Computed values

Calculations on YCuSi [P6_3/mmc, #194] with PBEsol, at 300 K with vibrations yield a volume at 300 K with vibrations by PBEsol of 18.18 Å³ per atom. As measured, it has a volume of 18.49 Å³/atom (diffraction). Calculations on Sr3Mg3CuHg2 [P-62m, #189] with PBEsol, at 300 K with vibrations yield a volume at 300 K with vibrations by PBEsol of 27.82 Å³ per atom. Calculations on YbCuAl [P-62m, #189] with PBEsol, at 300 K with vibrations yield a volume at 300 K with vibrations by PBEsol of 18.55 Å³ per atom. With PBEsol, at 300 K with vibrations, we obtain for ScB2C2 [Pmc2_1, #26] a volume at 300 K with vibrations by PBEsol of 9.77 Å³ per atom. Calculations on YRhP [P6_3/mmc, #194] with PBEsol, at 300 K with vibrations yield a volume at 300 K with vibrations by PBEsol of 18.23 Å³ per atom. With PBEsol, at 300 K with vibrations, we obtain for Y4Rh9Ge5 [R-3m, #166] a volume at 300 K with vibrations by PBEsol of 16.84 Å³ per atom. With PBEsol, at 300 K with vibrations, we obtain for Mg4CuTl5 [P4/m] a volume at 300 K with vibrations by PBEsol of 23.80 Å³ per atom. With PBEsol, at 300 K with vibrations, we obtain for yttrium platinum antimonide [P6_3mc, #186] a volume at 300 K with vibrations by PBEsol of 22.01 Å³ per atom. As measured, YPtSb (F-43m) has a volume of 23.05 Å³/atom (diffraction). With PBEsol, at 300 K with vibrations, we obtain for LaB2C4 [Cc] a volume at 300 K with vibrations by PBEsol of 11.94 Å³ per atom. Calculations on TmTl6 [Fm-3m, #225] with PBEsol, at 300 K with vibrations yield a volume at 300 K with vibrations by PBEsol of 28.94 Å³ per atom. With PBEsol, at 300 K with vibrations, we obtain for IrGa2 [Cmcm] a volume at 300 K with vibrations by PBEsol of 15.33 Å³ per atom. Measurements on IrGa2 (Cmcm) find a volume of 15.32 Å³/atom (diffraction). With PBEsol, at 300 K with vibrations, we obtain for NaBaIrH6 [F-43m, #216] a volume at 300 K with vibrations by PBEsol of 13.27 Å³ per atom. With PBEsol, at 300 K with vibrations, we obtain for Th2CN [I41/amd] a volume at 300 K with vibrations by PBEsol of 17.94 Å³ per atom. With PBEsol, at 300 K with vibrations, we obtain for Tb2W2C3 [C2/m, #12] a volume at 300 K with vibrations by PBEsol of 14.65 Å³ per atom. Calculations on rock-salt NbC [Fm-3m] with PBEsol, at 300 K with vibrations yield a volume at 300 K with vibrations by PBEsol of 11.11 Å³ per atom. In experiments on it, the volume is 11.16 Å³/atom (diffraction). Calculations on Dy3Hg3Sn2 [Cmcm, #63] with PBEsol, at 300 K with vibrations yield a volume at 300 K with vibrations by PBEsol of 24.32 Å³ per atom. With PBEsol, at 300 K with vibrations, we obtain for Hf5CuSb3 [P6_3/mcm, #193] a volume at 300 K with vibrations by PBEsol of 19.79 Å³ per atom. With PBEsol, at 300 K with vibrations, we obtain for Lu2NiBeB8 [Amm2, #38] a volume at 300 K with vibrations by PBEsol of 9.03 Å³ per atom. With PBEsol, at 300 K with vibrations, we obtain for ScAuAl [P-62c] a volume at 300 K with vibrations by PBEsol of 18.24 Å³ per atom. With PBEsol, at 300 K with vibrations, we obtain for chromium tetraboride [Pnnm, #58] a volume at 300 K with vibrations by PBEsol of 7.30 Å³ per atom. Experimentally, CrB4 (Immm) has a volume of 7.45 Å³/atom (diffraction). With PBEsol, at 300 K with vibrations, we obtain for SmPaC2 [R-3m, #166] a volume at 300 K with vibrations by PBEsol of 16.86 Å³ per atom. With PBEsol, at 300 K with vibrations, we obtain for Mg2Zn2Mo5N9 [P-6m2, #187] a volume at 300 K with vibrations by PBEsol of 9.75 Å³ per atom. With PBEsol, at 300 K with vibrations, we obtain for Hf2TiN [Amm2, #38] a volume at 300 K with vibrations by PBEsol of 15.83 Å³ per atom. Calculations on Hf2Zr3Si5 [Cmcm, #63] with PBEsol, at 300 K with vibrations yield a volume at 300 K with vibrations by PBEsol of 17.13 Å³ per atom.